{"compound": "cubic lithium antimonide", "method": "HSE06@PBE", "calculated band gap [eV]": 1.20, "experimental value": "band gap 1.25 eV (β)"}
{"compound": "3C-SiC", "space_group": "F-43m", "system": "+3% biaxial strain in the (110) plane, other dimensions held", "method": "SCAN", "calculated band gap [eV]": 1.54, "experimental value": "unstrained SiC (β (cubic, 3C), F-43m): band gap 2.3 eV"}
{"compound": "trigonal InAlN2", "space_group": "P3m1, trigonal", "method": "GW (G₀W₀@PBE)", "calculated band gap [eV]": 1.90, "experimental value": "Al0.5In0.5N (alloy, wurtzite, P63mc): optical gap 2.56 eV (film, sputtered on sapphire, degenerate n-type 10^20-10^21 cm-3, Burstein-Moss shifted)"}
{"compound": "Ge2Si", "space_group": "I41/amd", "method": "HSE06", "calculated band gap [eV]": 1.05}
{"compound": "rhombohedral SbAlN2", "space_group": "R-3m, rhombohedral", "method": "r²SCAN+rVV10", "calculated band gap [eV]": 0.00}
{"compound": "tetragonal GaAl3N4", "space_group": "I-42m, tetragonal", "method": "WC", "calculated band gap [eV]": 3.29, "experimental value": "Al0.75Ga0.25N (alloy, wurtzite, P63mc): band gap 5.25 eV (film, 300 K, deep-UV photoluminescence)"}
{"compound": "tetragonal GaBAs2", "space_group": "P-4m2, tetragonal", "method": "PBE0", "calculated band gap [eV]": 1.78}
{"compound": "hcp silver", "space_group": "P63/mmc, hexagonal", "system": "relaxed from hcp", "method": "optB86b-vdW", "calculated band gap [eV]": 0.00, "experimental value": "Ag (phase not stated): band gap 0 eV (a metal, no gap)"}
{"compound": "trigonal calcium metaantimonate", "space_group": "P-31m, trigonal", "system": "at the lattice parameters of PbSb2O6", "method": "PBEsol", "calculated band gap [eV]": 2.56, "experimental value": "unstrained CaSb2O6 (layered structure, P-31m): band gap 3.6 eV"}
{"compound": "trigonal InScN2", "space_group": "P3m1, trigonal", "method": "PBE", "calculated band gap [eV]": 1.53}
{"compound": "hexagonal titanium diboride", "system": "pressurized to 7.5 GPa", "method": "PBE", "calculated band gap [eV]": 0.00, "experimental value": "TiB2 (P6/mmm) at ambient pressure: band gap 0 eV (a metal, no gap)"}
{"compound": "hexagonal lithium phosphide", "space_group": "P63/mmc, hexagonal", "system": "under biaxial strain of +2% in the (11-20) plane, other dimensions fixed", "method": "r²SCAN", "calculated band gap [eV]": 1.11}
{"compound": "rhombohedral AlBP2", "space_group": "R3m, rhombohedral", "system": "uniaxial strain ε = +0.8% along [0001]", "method": "PBE", "calculated band gap [eV]": 0.39}
{"compound": "KO3Br", "space_group": "R3m", "system": "+1.2% biaxial strain in the (0001) plane", "method": "PBEsol", "calculated band gap [eV]": 3.57}
{"compound": "tetragonal osmium dioxide", "space_group": "P42/mnm, tetragonal", "system": "+2% (001) biaxial strain", "method": "revPBE", "calculated band gap [eV]": 0.00}
{"compound": "zinc-blende indium phosphide", "space_group": "F-43m, cubic", "system": "-1.5% (001) biaxial strain", "method": "GW (G₀W₀@PBE)", "calculated band gap [eV]": 1.20, "experimental value": "unstrained InP (cubic (-43m), F-43m): band gap 1.35 eV"}